Calculated properties

r²SCAN run on NaOH [Imm2, No. 44] finished: net magnetization = 0.00 μ_B/atom
r²SCAN run on orthorhombic Cr₂B finished: theoretical E_g = 0.00 eV [measured: band gap 0 eV (a metal, no gap)]